Calculated properties

| compound | symmetry | experiment | functional | remark | formation energy per atom [eV atom⁻¹] |
|---|---|---|---|---|---|
| In2AlGaP3As | Cm, monoclinic | - | DFT (PBEsol) | - | -0.3 |
| Bi3Se4 | R-3m, rhombohedral | formation enthalpy = -204.5 kJ/mol (powder, 298 K, EMF of concentration cells) | DFT-LDA | doubtful: it includes the strain energy of another functional's geometry | -0.3 |
| spinel hafnium(IV) nitride | - | - | revPBE | - | -1.7 |
| MgZn3Sn2Si2N8 | C2, monoclinic | - | vdW-DF2 | doubtful: it includes the strain energy of another functional's geometry | -0.6 |